First-principles data

According to PBE, B2 FeAl has a compression modulus of 177 GPa. Experimentally, it has a bulk modulus of 152 GPa.
At the r2SCAN level, WB₄ (tungsten boride) (space group P6₃/mmc) shows a ΔE_f of -0.2 eV/atom.
At the vdW-DF2 level, LiF (lithium fluoride) (space group Fm3̄m) shows an aggregate shear modulus of 47.5 GPa, an effective isotropic Young modulus Y of 116 GPa, a Poisson's ratio (polycrystalline average) of 0.219, a single-crystal elastic constant C11 of 111 GPa, a single-crystal elastic constant C12 of 47.8 GPa and a single-crystal elastic constant C13 of 47.8 GPa. Experimentally, it has a shear modulus of 45.8 GPa (300 K, sqrt(C44(C11-C12)/2) from single-crystal constants), a Young's modulus of 110 GPa, a Poisson's ratio of 0.225, a C11 of 117.7 GPa (rock-salt) and a C12 of 42 GPa (rock-salt, single crystal, 293 K).
At the r2SCAN level, Pb₂V₂O₅(SeO₃)₂ (space group P1̄) shows a cohesive energy (E_c) of 4.70 eV/atom.